Calculated properties

According to rVV10, Br3 Rh1 [C2/m] (4 GPa) has a V/N of 23.9 Å³/atom. In the lab, unstrained TiO2 (P42/mnm) shows a highest zone-centre phonon of 828 cm⁻¹ (300 K, polarised Raman). According to r2SCAN, ramsdellite TiO2 [Pnma] (+2.4% biaxial strain in the (100) plane) (remark: without LO-TO splitting) has a highest optical phonon frequency at Γ of 842 1/cm. At the SevenNet-0+D3(BJ) (machine-learned potential) level, Au1 F6 N1 O2 [P2/m] (2 GPa) shows a frequency of the lowest Γ-point optical mode (negative values denote imaginary frequencies) of -32.67 1/cm. According to PET-OMat-S (machine-learned potential), NiZn8 [I4/mmm] has a frequency of the lowest Γ-point optical mode (negative values denote imaginary frequencies) of 83.69 1/cm. At the HSE06 level, Al1 In1 O3 [R3m] (+1.5% strain applied along the [11-20] axis) shows a calculated smallest valence-to-conduction band gap at the same k-point of 4.103 eV. Experiment gives unstrained AuSn (P63/mmc) a volume of 22.35 Å³/atom (diffraction). At the r2SCAN level, yuanjiangite (AuSn) (+1% strain applied along the [1-100] axis) shows a V/N of 23.0 Å³/atom. At the TPSS level, Hf2TaWC4 [Cmmm] shows an electronic density of states near the Fermi level (within about 0.2 eV) of 0.299 states/eV per atom. At the PET-OMat-S (machine-learned potential) level, Hg1 P2 [Pna2_1] shows an isotropic shear modulus μ (Hill approximation) of 27.05 GPa, an aggregate Young's modulus Y (VRH) of 69.50 GPa, an isotropic Poisson ratio (VRH) of 0.284, a speed of sound (longitudinal, polycrystalline) of 3.841 km s⁻¹, a transverse elastic wave velocity in the polycrystal of 2.108 km s⁻¹ and a θ_D from elastic constants of 243.0 K. According to PET-OMat-S (machine-learned potential), Nb4 Zr1 [C2/m] (in the unit cell of TiNb4) (remark: without LO-TO splitting) has a highest optical phonon frequency at Γ of 190 1/cm. According to PBEsol, Be1 K2 O2 [I4/mmm] has a formation energy from the elements of -1.77 eV per atom. At the MACE-MPA-0 (machine-learned potential) level, Zn1 Zr5 [P-62m] shows a formation energy from the elements of -0.03 eV per atom. At the WC level, Ti2MoC2Si [P63mc] shows an electronic density of states near the Fermi level (within about 0.4 eV) of 0.381 states/eV per atom. According to PBEsol0, Hg1 S4 Te1 Zn4 [R3m] has a calculated E_gap of 1.42 eV. According to PBEsol, Au1 Mo1 Nb1 Ta1 [F-43m] has a direction-averaged resistivity scaling figure of merit (ρ_0λ) of 9.791 10⁻¹⁶ Ω m². According to EAM (force field), Ti2AlAg [P4/mmm] has a V/N of 17.7 Å³/atom. At the HSE06 level, MgCdZn2O4 [P-42m] shows a calculated E_gap of 2.42 eV. According to PBEsol, As2 Se1 Th2 [P-3m1] has a frequency of the lowest Γ-point optical mode (negative values denote imaginary frequencies) of 64.44 1/cm. At the r2SCAN level, Cr1 Mo2 O6 Ta1 [R3] (remark: doubtful; without LO-TO splitting) shows a highest optical phonon frequency at Γ of 635 1/cm. According to PBEsol, F4 Nb1 Rb2 [I4/mmm] (remark: without LO-TO splitting) has a highest optical phonon frequency at Γ of 492 1/cm. At the r2SCAN0 level, Ga4AsP2Sb [I-4] shows a calculated E_gap of 2.26 eV. At the HSE06 level, Cd1 Hg2 S5 Se1 Zn3 [Cm] (+3.6% biaxial strain parallel to (001)) shows a calculated smallest valence-to-conduction band gap at the same k-point of 1.312 eV, a total energy per atom referenced to zero strain of 20.54 meV/atom and an average in-plane normal stress (+ tensile, − compressive) of 3.834 GPa. At the r2SCAN level, In4Si3GeO14 [P1] (remark: doubtful: the cell isn't fully relaxed) shows a formation energy from the elements of -2.34 eV per atom. At the r2SCAN level, Ag2 Ge2 La1 Sr1 [P-3m1] shows an electronic density of states near the Fermi level (within about 0.2 eV) of 0.558 states/eV per atom. At the MACE-MPA-0 (machine-learned potential) level, Ni1 Ti1 Zr2 [P4mm] shows a V/N of 18.2 Å³/atom. Experimentally, Ca1 Fe1 O3 (Pnma) has an ordered moment of 3.5 μB (for Fe, the larger of two Fe moments, in a spiral model, at 15 K, by neutron diffraction, on a powder). According to r2SCAN+SOC, Ca1 Fe1 O3 [Pm-3m] (in the unit cell of BaFeO3) has an electronic density of states near the Fermi level (within about 0.2 eV) of 0.160 states/eV per atom, a highest spin magnetic moment among all atomic sites of 3.506 μ_B and a magnitude of the largest atomic orbital magnetic moment of 0.011 μ_B. At the HSE06 level, K2AgOI [P4/mmm] shows a formation energy from the elements of -1.08 eV per atom. At the HSE06 level, Cl1 O2 Pb1 Sc1 [I4mm] shows a calculated density of 5.842 g/cc, a mean nearest-neighbour distance of 2.345 Å, a unit cell dimension a of 3.771 Å, a lattice constant c of 12.78 Å and a mean distance between the scandium site and the 4 closest atoms of 2.068 Å. At the PBEsol level, TlNaTeBr4Cl2 [C2] (remark: without LO-TO splitting) shows a highest optical phonon frequency at Γ of 239 1/cm. According to PET-OMat-S (machine-learned potential), Al3 Cu1 [P2/c] has a V/N of 15.0 Å³/atom. According to r2SCAN, LiYRhAs [F-43m] has a V/N of 16.4 Å³/atom. At the PET-OMat-S+D3(BJ) (machine-learned potential) level, Hf1 Se2 [R-3m] (2 GPa) shows a V/N of 23.7 Å³/atom. At the PET-OMat-S (machine-learned potential) level, Ba4 S1 Sr2 Te5 [Cm] shows a transverse elastic wave velocity in the polycrystal of 1.941 km s⁻¹ and a θ_D from elastic constants of 187.2 K.